DFT results

## BeMg4Se3Te2 in Imm2
DFT-r2SCAN results
formation energy: -1.1 eV/atom

## Sc3Pd2Cu in P-3m1, on the lattice of Sc3Au2Cu
r2SCAN+rVV10 results
density of states within about 0.4 eV of the Fermi level: 0.681 states/eV per atom

## ordered In0.5Ga0.5P0.25As0.75 in No. 35
DFT-HSE06 results
lattice constant a: 8.225 Å
lattice constant b: 8.249 Å
lattice constant c: 5.870 Å
density: 5.210 g/cm³
mean distance to the nearest neighbour: 2.476 Å

## cobalt gallium germanide CoGaGe in No. 62
BEEF-vdW results
density of states within about 0.4 eV of the Fermi level: 0.625 states/eV per atom

## Mg3Gd2Co2 intermetallic in No. 12
BEEF-vdW results
remark: doubtful
density of states within about 0.2 eV of the Fermi level: 0.732 states/eV per atom
spin polarisation near the Fermi level: -0.46 %
largest spin moment on one atom: 6.881 μB

## Sc3As2Se in No. 164, on the lattice of Sc3As2S
HSE12s results
density of states within about 0.2 eV of the Fermi level: 0.227 states/eV per atom

## ordered Zr0.5Ti0.5VPd6 in No. 139
DFT-PBEsol results
density of states within about 0.4 eV of the Fermi level: 0.697 states/eV per atom
largest spin moment on one atom: 1.394 μB

## Al4P3Bi in No. 121, on the lattice of Ga4P3Bi
DFT-HSE06 results
calculated smallest direct gap: 1.642 eV

## TiTcPtAl intermetallic in No. 216
PET-OMat-S (machine-learned potential) results
formation energy: -0.8 eV/atom

## ZrRhAs in P4/nmm
HISS results
volume: 20 Å³/atom

## GeSn8C in No. 160
DFT-r2SCAN results
volume: 30 Å³/atom

## NbMo3Se3Te5 in No. 156
optB88-vdW results
remark: doubtful: it includes the strain energy of another functional's geometry
formation energy: -0.4 eV/atom

## iron aluminum germanide FeAlGe in No. 129
r2SCAN+SOC results
density of states within about 0.2 eV of the Fermi level: 0.518 states/eV per atom

## Ti2PdAg in Fm-3m
DFT-r2SCAN results
volume: 17 Å³/atom

## La4Ir3Zn in Pmm2, +1.5% uniaxial strain along [100]
vdW-DF-cx results
density of states within about 0.2 eV of the Fermi level: 0.661 states/eV per atom

## tetragonal ZnV2O4, at 4 GPa
DFT-PBEsol results
lattice constant a: 5.812 Å
lattice constant c: 8.334 Å
density: 5.456 g/cm³
mean distance to the nearest neighbour: 1.938 Å
shortest distance from O to its first shell of neighbours: 1.919 Å
longest distance from O to its first shell of neighbours: 2.007 Å
experiment: ZnV2O4 (I41/amd) at ambient pressure: a = 5.953, c = 8.374 Å (1.8 K, neutron powder diffraction); ZnV2O4 (spinel, Fd-3m) at ambient pressure: density = 5.16 g/cm³ (X-ray density)

## VPbO2 in R-3m
DFT-PBEsol results
formation energy: -1.6 eV/atom

## TiTaIrNi5 intermetallic in No. 25, -1.5% biaxial strain in the (010) plane, other dimensions held
DFT-r2SCAN results
mean distance to the nearest neighbour: 2.510 Å
shortest distance from Ir to its first shell of neighbours: 2.532 Å
longest distance from Ir to its first shell of neighbours: 2.629 Å

## SrCu3O4 in Cmmm
DFT-PBEsol results
magnetic moment: 0.1 μB/atom

## FeAgCu2 intermetallic in No. 119
TASK results
density of states within about 0.2 eV of the Fermi level: 0.453 states/eV per atom
mean Fermi velocity: 5.544 10⁵ m/s
spin polarisation near the Fermi level: -46.62 %
largest spin moment on one atom: 3.337 μB

## KFeF6 in R-3
DFT-PBEsol results
lowest optical phonon at the zone centre (negative if imaginary): 37.54 cm⁻¹
onset of strong absorption (10 per μm): 2.174 eV
reflectance at 589 nm: 18.50 %
refractive index at 589 nm: 2.453
extinction coefficient at 589 nm: 0.341
refractive index at 193 nm: 1.093

## Co2VSi2 in I4/mmm
DFT (LDA) results
calculated band gap: 0.0 eV

## AuAlSe2 in I-42d
DFT (LDA) results
formation energy: -0.4 eV/atom

## scandium copper tin selenide Sc3CuSnSe7 in No. 173
MACE-MPA-0 (machine-learned potential) results
remark: without LO-TO splitting
highest zone-center phonon: 246 cm-1

## Fe4Co3PtB4 in Amm2
rSCAN results
magnetic moment: 1.1 μB/atom

## MoTe2, sheet
PBEsol+DMFT results
calculated band gap: 0.0 eV

## titanium telluride Ti7Te in No. 225, at 9 GPa
DFT-r2SCAN results
lattice constant a: 8.052 Å
density: 5.886 g/cm³
mean distance to the nearest neighbour: 2.847 Å
shortest distance from Te to its first shell of neighbours: 2.847 Å
longest distance from Te to its first shell of neighbours: 2.847 Å
change in volume: -6.542 %

## OsIn3 intermetallic in No. 136
DFT-HSE06 results
calculated smallest direct gap: 1.224 eV
hole mass (harmonic mean over directions): 0.543 m_e
shear modulus (Hill average): 63.60 GPa
Young's modulus (Hill average): 159.3 GPa
elastic constant C11: 190.3 GPa
elastic constant C12: 71.95 GPa

## lithium lutetium oxide LiLuO2 in No. 141, +1.5% biaxial strain in the (110) plane, other dimensions held
r2SCANh results
calculated smallest direct gap: 5.375 eV

## silver gallium chloride AgGaCl4 in No. 2
r2SCAN+D3(BJ) results
electron effective mass: 0.46 m_e

## CoCu2In3 in P-3m1
DFT-PBEsol results
formation energy: 0.1 eV/atom

## ordered Hf0.5Ti0.5PdNiAl in No. 31, +1% biaxial strain in the (001) plane
DFT-r2SCAN results
volume: 15 Å³/atom